Calculated properties

## Ba₂ZnTeO₆ in Fm3̄m
DFT-PBEsol results
remark: without LO-TO splitting
top zone-centre optical mode: 686 cm-1

## PbBi2HfO6 in R3
HLE17 results
electron effective mass m*: 0.99 m0

## ordered Sr₁.₅Ca₁.₅Ga₂As₄ in C2
DFT-r2SCAN results
electron effective mass m*: 0.36 m0

## VS2 in P42/mnm
DFT-HSE06 results
remark: without LO-TO splitting
top zone-centre optical mode: 439 cm-1
expt.: VS2 (P-3m1): highest zone-centre phonon = 390 cm⁻¹ (powder, 5 K, far-infrared absorption in a CsI pellet)

## In₃NPAs in Imm2
DFT-r2SCAN results
D_calc: 5.662 g/cm^3
⟨dNN⟩: 2.408 Å
lattice parameter a: 4.025 Å
b-axis lattice constant: 4.029 Å
unit-cell parameter c: 16.80 Å
avg. 1NN shell distance (In site): 2.413 Å

## BaCu2Te2 in P-3m1
DFT-PBEsol results
lowest zone-center optical phonon frequency (negative if imaginary): 34.05 cm-1

## Ga₆P₃SbAs₂ in Cm
DFT-PBEsol results
V/N: 22.2 Å³ per atom

## ZnO (zinc oxide) in F4̄3m, -0.8% uniaxial strain parallel to [110]
DFT-r2SCAN results
lowest zone-center optical phonon frequency (negative if imaginary): 389.1 cm-1

## Ta₂AlC MAX phase in P6₃/mmc, (112̄0) plane strained biaxially by -1%
MS-PBEl results
V/N: 14.1 Å³ per atom

## ordered Mg₀.₂₅Zn₀.₇₅S₀.₂₅Te₀.₇₅ in Pmm2
MS0 results
electron effective mass m*: 0.15 m0

## gamma-CuTi-type TiAg, +2.4% uniaxial strain parallel to [110]
MACE-MPA-0 (machine-learned potential) results
energy relative to the unstrained structure: 1.718 meV atom⁻¹
uniaxial stress (+ tensile, − compressive): 1.370 GPa

## Fr₂AgScBr₂Cl₄ in I4/mmm
TM results
V/N: 29.9 Å³ per atom

## AlBP₂ in P3m1, -2% uniaxial strain parallel to [112̄0]
DFT-r2SCAN results
lattice parameter a: 3.503 Å
unit-cell parameter c: 6.000 Å
D_calc: 2.631 g/cm^3
⟨dNN⟩: 2.078 Å
minimum first-shell coordination distance d_min of Al: 2.252 Å
d_max from Al to its first coordination shell: 2.373 Å

## Rb2NaCaF6 in Fm-3m, at 12 GPa
DFT-HSE06 results
remark: doubtful: a missing or small moment may come from starting with too little spin, or none
near-Fermi-level density of states (DOS, window half-width ≈ 0.2 eV): 1.270 states/eV per atom

## Rb₂KTlCl₄ (rubidium potassium thallium chloride) in P2/m
DFT-HSE06 results
computed energy gap: 5.06 eV

## intermetallic RuPt₂CuAl₂ in P4̄m2
mBEEF results
enthalpy of formation: -0.36 eV atom⁻¹

## intermetallic HfNiCuIn in F4̄3m, -3% biaxial strain parallel to (001), zero out-of-plane strain
DFT-PBEsol results
remark: without LO-TO splitting
top zone-centre optical mode: 210 cm-1

## AuAlSe₂ (gold aluminum selenide) in P4₂/m
PET-MAD-S 1.6 (machine-learned potential) results
C44: 5.25 GPa
Poisson's ratio (Voigt–Reuss–Hill average): 0.283
polycrystalline longitudinal sound velocity: 2.007 km/s
isotropic aggregate VS: 1.104 km/s
Debye temperature ΘD from the average sound velocity: 119.5 K

## ordered ScAs₀.₇₅Sb₀.₂₅ in Cmmm
PET-OMAD-S (machine-learned potential) results
bulk elastic modulus: 81 GPa

## SrPbAs in Cmcm
DFT-HSE06 results
near-Fermi-level density of states (DOS, window half-width ≈ 0.2 eV): 0.311 states/eV per atom

## Nb₃Mo₃SnGe (niobium molybdenum tin germanide) in R3
PET-MAD-S 1.6 (machine-learned potential) results
V/N: 16.7 Å³ per atom

## rock-salt KCl in Fm-3m, on the lattice of TlCl
PBE0 results
computed energy gap: 7.19 eV
expt.: unstrained KCl (Fm-3m): optical gap = 7.8 eV (lowest absorption peak)

## L12 TiNi₃ in Pm3̄m
DFT (LDA) results
lowest zone-center optical phonon frequency (negative if imaginary): 209.6 cm-1

## BaAg2SiSe4 in I-42m, +1.5% biaxial strain in the (001) plane
HISS results
lowest zone-center optical phonon frequency (negative if imaginary): 21.68 cm-1

## Al2ZnGeN4 in I-4
DFT (LDA) results
computed energy gap: 3.12 eV

## Cs2SrMg2S4 in C2/m, +1.6% biaxial strain in the (001) plane, other dimensions held
PBEsol+D3(BJ) results
energy relative to the unstrained structure: 3.634 meV atom⁻¹
average of the two in-plane principal stresses (tension taken as positive): 1.249 GPa

## Zn₂HgPI₃ in Pm
DFT-r2SCAN results
V/N: 33.5 Å³ per atom

## intermetallic La₂AgCd₃ in P6̄m2
SCAN+rVV10 results
enthalpy of formation: -0.42 eV atom⁻¹

## ordered ZrSSe₀.₅Te₀.₅ in P3m1
rVV10 results
V/N: 25.7 Å³ per atom

## LaNiGe₃ (lanthanum nickel germanide) in I4mm
mBEEF results
near-Fermi-level density of states (DOS, window half-width ≈ 0.2 eV): 0.235 states/eV per atom

## NaAlSnO₄ (sodium aluminum tin oxide) in I4̄
MACE-MPA-0 (machine-learned potential) results
V/N: 16.3 Å³ per atom

## ScTiN (scandium titanium nitride) in P3m1
DFT-PBEsol results
near-Fermi-level density of states (DOS, window half-width ≈ 0.2 eV): 0.742 states/eV per atom
average electron speed at the Fermi level: 2.286 10⁵ m/s
intraband plasma frequency ωp (isotropic average): 2.970 eV
ab-plane unscreened plasma frequency: 3.264 eV
ωp ∥ c: 2.270 eV
orientation-averaged ρλ product: 16.89 10⁻¹⁶ Ω m²